Computed values

At the r2SCAN+rVV10 level, Ga2 Mg1 S2 Te2 (P-3m1) shows a volume of 25.9 Å³ per atom.

At the a learned potential, at 300 K with vibrations, on a structure that the potential relaxed and DFT didn't level, Ge1 S1 Y2 (I4_1/amd) shows a volume at 300 K with vibrations by a learned potential of 23.22 Å³ per atom.

According to r2SCANh, Cd1 Mg14 O16 Zn1 (P4/mmm) has a magnetic moment of 0.00 μB per atom.

According to DFT (r2SCAN), the (11-23) face of Co3 Mo1 (P-6m2) has a surface energy of 2.15 J/m².

At the hybrid DFT (HSE06) level, SrB2O4 (Pbcn) shows a computed least direct gap of 6.93 eV and a computed band gap with spin-orbit coupling of 6.83 eV.

At the DFT (r2SCAN) level, the (010) surface of TiSnO4 (Cmm2) shows an ionization energy of 7.58 eV.

According to r2SCAN+rVV10, Al6 C3 N2 (R-3m) has a bulk modulus of 189 GPa.

According to optB86b-vdW, Cu1 Nb1 Te2 (P2_1/m) has a formation energy of -0.32 eV per atom.

At the DFT (r2SCAN) level, Pu2 Sn1 (P6_3/mmc) shows a depth of absorption at 30.4 nm by TDDFT of 14.7 nm, a depth of absorption at 58.4 nm by TDDFT of 15.7 nm, a reflectance at 30.4 nm by TDDFT of 1 % and a reflectance at 58.4 nm by TDDFT of 2.1 %.

At the r2SCAN+rVV10 level, As1 Br6 Hg1 Rb2 (Fm-3m) shows a bulk modulus of 28 GPa.

According to Boltzmann equation in r2SCAN, Bi1 La3 O7 (Cmcm) has a share of the lattice thermal conductivity that is tunnelling between modes at 300 K by the Boltzmann equation in r2SCAN of 14.74 %, a ratio of the lattice thermal conductivity in r2SCAN at 300 K in the best direction to that in the worst of 1.81, a lattice thermal conductivity in r2SCAN at 300 K in the worst direction of 2.38 W/(m K), a mean width of the phonons, as a share of their frequency, in r2SCAN at 300 K of 4.4 % and a mean lattice thermal conductivity at 300 K by the Boltzmann equation in r2SCAN of 3.23 W/(m K).

At the hybrid DFT (HSE06) level, Cu1 O8 W2 Y1 (P2/c) shows a computed least direct gap of 2.25 eV.

According to DFT (r2SCAN), Ce1 Rh2 Si1 (Cmcm) has a formation energy of -1.06 eV per atom.

In experiments on MnMoO4 (C2/m), the formation enthalpy is -1190 kJ/mol (298 K, thermochemical tables). At the hybrid DFT (HSE06) level, alpha-MnMoO4 (C2/m) shows a formation energy of -2.03 eV per atom.

According to Meep, on r2SCAN, As (Im-3m) has a contrast of the mask's dense lines of 92.2 % and a mask's difference in best focus between two pitches of 16.0 nm.

According to DFT (r2SCAN), Zn3V2O8 (Cmce) has a lattice thermal conductivity in its best direction at 300 K by the Boltzmann equation in r2SCAN of 3.84 W/(m K).